Computed values

HSE06 predicts that LiAlSi2O6 in C2/c has a theoretical band gap of 7.55 eV.
HSE06 gives Au$_2$AgRbSe$_2$ in C2/m a theoretical band gap of 1.89 eV.
HSE06 gives LaSI in Pmmn a theoretical band gap of 3.81 eV.
r2SCAN gives MgLuLiN$_2$ in P3m1 a theoretical band gap of 2.60 eV.
HSE06+D3 gives KInS2 in I4/mcm a theoretical band gap of 3.38 eV.
r²SCAN+rVV10 gives RbNa2Au3Bi2 in P-3m1 a theoretical band gap of 0.16 eV.
r²SCAN+D4 predicts that SbOCl in Ama2 has a theoretical band gap of 2.91 eV.
HSE06 gives NbKO$_3$ in C2/m a theoretical band gap of 4.51 eV.
HSE06 predicts that Ca$_3$SbP in Pm-3m has a theoretical band gap of 1.22 eV.
HSE06 gives thoreaulite (Ta$_2$SnO$_6$) a theoretical band gap of 3.06 eV.
HSE06 predicts that SiOHF$_3$ in Pc has a theoretical band gap of 9.63 eV.
HSE06 gives Nb$_5$Na$_3$Rb$_2$O$_{15}$ in R3c a theoretical band gap of 3.86 eV.
HSE06 predicts that Ra2BaF6 in P-3m1 has a theoretical band gap of 8.10 eV.
HSE06 gives InI in Cmcm a theoretical band gap of 1.68 eV.
DD-r²SCANH with spin-orbit coupling gives In$_2$MgSi$_2$O$_8$ in P2$_1$/c a theoretical band gap of 6.81 eV.
r²SCAN+rVV10 gives ZrAg$_2$Br$_6$ in R-3 a theoretical band gap of 2.06 eV.
HSE06 gives WLi$_2$O$_4$ in R-3 a theoretical band gap of 6.77 eV. As measured, it has an optical gap of 4.1 eV (direct allowed Tauc fit, UV-Vis Kubelka-Munk Tauc plot).
HSE06 gives Bi$_2$IBr in C2/m a theoretical band gap of 1.07 eV. In the lab, BiBr0.5I0.5 (alloy, C2/m) shows a band gap of 0.1 eV (77 K, laser ARPES on cleaved).
DD-r²SCANH with spin-orbit coupling predicts that CuRbBr$_2$ in P4$_2$/m has a theoretical band gap of 5.32 eV.
r²SCAN+rVV10 predicts that Au$_2$Se in R-3m has a theoretical band gap of 1.30 eV.
r²SCAN+rVV10 gives In$_2$GeS$_2$ in R-3m a theoretical band gap of 0.76 eV.
r²SCAN+rVV10 gives In$_2$BaSb$_2$ in P6$_3$/mmc a theoretical band gap of 0.00 eV.
r2SCAN predicts that Li$_2$LaO$_3$H in P2$_1$/m has a theoretical band gap of 4.23 eV.
evGW0 predicts that CsICl$_2$ in R-3m has a theoretical band gap of 5.04 eV.
HSE06 gives AlOBr in Pmmn a theoretical band gap of 5.50 eV.
HSE06 predicts that Sr$_2$SeO$_6$Te in P2$_1$/m has a theoretical band gap of 4.02 eV.
r2SCAN predicts that LuOsSi in Pnma has a theoretical band gap of 0.00 eV.
HSE06 gives AuNaTe$_2$ in P2$_1$/c a theoretical band gap of 0.08 eV.
HSE06 gives AlAgSiTe$_4$ in I-4 a theoretical band gap of 2.15 eV.
HSE06 gives Li$_2$B$_4$O$_7$ in I4$_1$cd a theoretical band gap of 8.03 eV. In the lab, Li2B4O7 (I41cd) shows an optical gap of 7.3 eV (absorption edge).
rev-vdW-DF2 predicts that SrN in C2/m has a theoretical band gap of 0.00 eV.
HSE06 gives double perovskite ZnSr$_2$TeO$_6$ in I4/m a theoretical band gap of 3.46 eV. Measurements on ZnSr2TeO6 (C2/m) find a band gap of 4.14 eV (powder, 298 K, diffuse reflectance).